NaInW2O8 (P2/c): calculated and measured properties

Volume. Calculations give 12.42 Å³/atom with hybrid DFT (HSE06), 12.34 Å³/atom with DFT (r2SCAN), 12.14 Å³/atom with r2SCAN+rVV10, 12.29 Å³/atom with the RPA on the volume (on PBEsol's orbitals) and 12.41 Å³/atom with PBE0. Experiment gives 12.27 Å³/atom (diffraction).

Density. Calculations give 7.06 g/cm³ with hybrid DFT (HSE06), 7.1 g/cm³ with DFT (r2SCAN), 7.21 g/cm³ with r2SCAN+rVV10 and 7.06 g/cm³ with PBE0. In the lab it is 7.13 g/cm³, 7.01 g/cm³ (single crystal) and 7.14 g/cm³ (X-ray density, X-ray diffraction).